SiGe3O8 (space group P3m1, No. 156) by rigid-ion Morse (force field) => cell volume per atom 19.8 Å^3/atom
LaAsTe (space group Pnma, No. 62) by PBEsol => cell volume per atom 27.5 Å^3/atom; vs expt.: volume 28.05 Å³/atom (153 K, diffraction)
CoAuSi2 (space group Pmn2_1, No. 31) by PBE => cell volume per atom 14.3 Å^3/atom
CdAlGaS4 (space group I-4, No. 82) by PBEsol => cell volume per atom 22.1 Å^3/atom
LaScTa2O8 (space group C222, No. 21) by WC => cell volume per atom 14.8 Å^3/atom
Ta3WN4 (space group Imm2, No. 44) by MACE-MPA-0 (machine-learned potential) => cell volume per atom 10.6 Å^3/atom
gallium antimonide by r2SCAN => cell volume per atom 28.8 Å^3/atom
Ta3NbAs3P (space group C2, No. 5) by PET-MAD-S 1.6 (machine-learned potential) => cell volume per atom 17.0 Å^3/atom
ZrSn3Se3S5 (space group P1, No. 1) by LDA => cell volume per atom 22.7 Å^3/atom
TiIn3O6 (space group R3, No. 146) by SevenNet-0 (machine-learned potential) => cell volume per atom 12.8 Å^3/atom
3C-silicon carbide by SCAN => cell volume per atom 10.3 Å^3/atom; vs expt.: volume 10.35 Å³/atom (diffraction)
Ru2GeSi (space group P2_1, No. 4) by PET-MAD-S 1.6 (machine-learned potential) => cell volume per atom 13.8 Å^3/atom